| Formula | Space group | System | Theory | V/N [Å³ per atom] | measured |
|---|---|---|---|---|---|
| Ga3 In3 P2 Sb4 | Cm, #8 | - | r2SCAN meta-GGA | 28.7 | - |
| As1 Ba2 F2 Mg2 Sb1 | P4mm, #99 | - | PET-MAD-S 1.6 (machine-learned potential) | 24.5 | - |
| C8H12Cl4N4O2V2 | P-1 | at 1 GPa | r2SCAN+D3(BJ) | 11.9 | C8H12Cl4N4O2V2 (P-1) at ambient pressure: volume 13.76 Å³/atom (120 K, diffraction) |
| ordered Sn0.2Ge0.8Se | Immm, #71 | uniaxial strain ∥ [001]: -1% | PET-OMat-S (machine-learned potential) | 23.7 | - |